We ran DFT (r2SCAN) on lanthanum ferrite in Imma ((001) plane strained biaxially by +1.6%, remaining dimensions unchanged) and found that its total magnetic moment per atom is 1.00 Bohr magnetons per atom. In experiments on unstrained LaFeO3 (orthorhombic perovskite, Pnma), the saturation moment per atom is 0.0088 μB (single crystal, in a saturating field, weak ferromagnetic moment of canted antiferromagnet, bulk).

When VNbO4 in Cmm2 (spins parallel) is calculated with DFT-PBEsol, the total magnetic moment per atom is 0.30 Bohr magnetons per atom.

When Ag4 Co1 in Ibam is calculated with hybrid DFT (HSE06), the total magnetic moment per atom is 0.43 Bohr magnetons per atom.

When Mn2RuGa in P4/mmm (at 8 GPa) is calculated with DFT (LDA), the total magnetic moment per atom is 0.00 Bohr magnetons per atom. Experimentally, Mn2RuGa (C1b, F-43m) has a saturation moment per atom of 0.1 μB (cubic film).

When stannite CFTS is calculated with DFT-PBEsol (remark: not the ground state), the total magnetic moment per atom is 0.47 Bohr magnetons per atom.

We ran optB88-vdW on Co1 Cu1 in Pm-3m and found that its total magnetic moment per atom is 0.72 Bohr magnetons per atom.

We ran LDA (VWN) on Al1 Co1 Fe1 in P6_3/mmc and found that its total magnetic moment per atom is 0.97 Bohr magnetons per atom.

We ran PBEsol+SOC on Co3 Sc2 Zr1 in P4/mmm (remark: doubtful) and found that its total magnetic moment per atom is 0.11 Bohr magnetons per atom.

When Fe5Ga in P-3m1 is calculated with BEEF-vdW, the total magnetic moment per atom is 1.96 Bohr magnetons per atom.

We ran HLE16 on Cl6 Cs1 In1 V1 in P312 (collinear uudd ordering) and found that its total magnetic moment per atom is 0.00 Bohr magnetons per atom.

When Ag1 Al6 Co5 in Cmmm is calculated with hybrid DFT (HSE06), the total magnetic moment per atom is 0.40 Bohr magnetons per atom.

When wolframite-type nickel molybdate (pressure: 5 GPa) is calculated with hybrid DFT (HSE06), the total magnetic moment per atom is 0.33 Bohr magnetons per atom.

We ran DFT (r2SCAN) on F6 Ni1 Pb2 in P-3m1 and found that its total magnetic moment per atom is 0.22 Bohr magnetons per atom.

When Co5 Ir2 in R-3m ((0001) plane strained biaxially by +2.25%, remaining dimensions unchanged) is calculated with DFT (r2SCAN), the total magnetic moment per atom is 1.55 Bohr magnetons per atom.

When Fe1 Ga1 O4 in I4_1md is calculated with DFT (r2SCAN), the total magnetic moment per atom is 0.00 Bohr magnetons per atom.

We ran DFT-PBEsol on Ni5 Si1 in C2/m (in the Cu5Si lattice) and found that its total magnetic moment per atom is 0.12 Bohr magnetons per atom.

When Fe1 Ir3 in Cmcm ((001) in-plane biaxial strain of +1%) is calculated with N12, the total magnetic moment per atom is 0.00 Bohr magnetons per atom.

We ran hybrid DFT (HSE06) on Hf5NbCo4 in P4/mmm and found that its total magnetic moment per atom is 0.40 Bohr magnetons per atom.

We ran DFT (LDA) on F4 Rb2 V1 in I4/mmm (120° spiral magnetic order) and found that its total magnetic moment per atom is 0.00 Bohr magnetons per atom.

When L12-ordered CoPt3 (uniaxially strained by -1% along [001]) is calculated with WC, the total magnetic moment per atom is 0.68 Bohr magnetons per atom. Experimentally, unstrained Co0.25Pt0.75 (Pm-3m) has a saturation moment per atom of 0.61 μB.

We ran optB86b-vdW on Cl6 In1 Mg1 Ti1 in P312 and found that its total magnetic moment per atom is 0.11 Bohr magnetons per atom.

We ran DFT-PBEsol on Co1 Pt6 Sn1 in P4/mmm and found that its total magnetic moment per atom is 0.44 Bohr magnetons per atom.

When Co3 Ni2 Pt2 Ru3 in P4mm is calculated with DFT (r2SCAN), the total magnetic moment per atom is 0.63 Bohr magnetons per atom.

We ran BEEF-vdW on Co2 Cu2 Ni3 in Cm and found that its total magnetic moment per atom is 0.71 Bohr magnetons per atom.